Benchmark for C32H28N4NiO8 (P-1)

Volume
- calculated, r²SCAN+rVV10: 9.69 Å³/atom
- measured: 10.26 Å³/atom (296 K, diffraction)